Co4N in Pm-3m by LAK -> electronic DOS in a window of about ±0.2 eV centered on the Fermi energy 0.880 states/eV per atom, spin polarization near the Fermi level -88.41 %, largest local spin magnetic moment μ_spin 2.094 μB [experiment: Co4N (Pm-3m): ordered moment = 1.48 μB (film, for Co, 300 K, XMCD)]
Ni2CuIn in P4/mmm, no. 123 by r²SCAN -> ρλ perpendicular to the c-axis 20.36 10⁻¹⁶ Ω m², ρλ along the c-axis 10.70 10⁻¹⁶ Ω m²